When Rb2AgRhCl6 [#164] is calculated with DFT (PBEsol), the ΔEf is -1.21 eV per atom.

When a (11-20)-oriented surface of CoPt3Cu3 [#160] (thickness t = 5.3 Å) is calculated with DFT (PBEsol), the density of states within about 0.2 eV of the Fermi energy is 1.122 states/eV per atom, the electron spin polarization in an energy window around EF is -22.63 % and the largest atomic spin magnetic moment is 1.868 Bohr magnetons.

We ran HSE12 on Fe_Co (next to 4 Ge and 4 Si) in Co2Ni2Ge3Si5 [#8] (25% Fe substitution) and found that its density of states within about 0.4 eV of the Fermi energy is 0.186 states/eV per atom.

When the (010) surface of La2ZnSi [P21/m] (6.2 Å film) is calculated with MACE-MPA-0 (machine-learned potential), the surface energy γ is 0.85 J m⁻².

We ran DFT (r2SCAN) on neutral V_N in willemite-II silicon nitride (28-atom supercell) and found that its total magnetization of the cell is 1 Bohr magnetons and its largest atomic spin magnetic moment is 0.103 Bohr magnetons.

When Hg_B in c-boron nitride (substitution level 1/27) is calculated with PBEsol+D3 (remark: doubtful: it includes the strain energy of another functional's geometry), the substitution energy is 13.78 eV.

We ran r2SCAN+rVV10 on neutral Cu_S in Cs2Cu2SSe [#38] (36-atom supercell) and found that its total magnetization of the cell is 1 Bohr magnetons and its largest atomic spin magnetic moment is 0.115 Bohr magnetons.

When Zn2Ge3O8 [C2/m] is calculated with GW (G₀W₀@PBE), the calculated min. direct gap is 4.358 eV.

When Pt_Pd in BaPd2Al9 [#191] (substitution level 1/4) is calculated with DFT (LDA), the density of states within about 0.4 eV of the Fermi energy is 0.357 states/eV per atom.

We ran DFT (PBEsol) on Pt_V in t-lanthanum vanadate (25% Pt substitution) (remark: doubtful) and found that its calculated widest DOS gap near the Fermi level EF is 0.704 eV. In experiments on LaVO4 (P21/c), the optical gap is 3.4 eV (roughly, from a Tauc plot that assumes an indirect gap, at room temperature, by diffuse reflectance, on a polycrystal).

We ran PBEsol+DMFT on Pd_Zn (site 3 of 3) in 6H-zinc sulphide (substitution level 1/18) and found that its largest persistent d-electron local moment in the paramagnet is 0.650 Bohr magnetons and its max. d-shell μ_inst is 1.021 Bohr magnetons.

We ran DFT (r2SCAN) on Hg_Al (site 3 of 3) in Sc2InAl3N6 [#25] (substitution level 1/12) and found that its total magnetization of the cell is 1 Bohr magnetons and its largest atomic spin magnetic moment is 0.172 Bohr magnetons.

We ran hybrid DFT (HSE06) on a (110)-oriented surface of BaPdS2 [#63] (thickness t = 17.0 Å) and found that its calculated min. direct gap is 1.577 eV.

When La6RhCo2 [#162] is calculated with r2SCAN+rVV10, the density of states within about 0.2 eV of the Fermi energy is 0.948 states/eV per atom.

When a neutral Ti vacancy in TiTa2Nb3C3 [R3] (36-atom cell) is calculated with DFT (r2SCAN), the mean radial displacement of the defect's first coordination shell (positive outward) is 0.066 Å and the maximum host-atom displacement is 0.072 Å.

We ran MVS on the (11-20) surface of RbHS [R3m] (15.5 Å film) and found that its CBM depth below vacuum is 0.90 eV.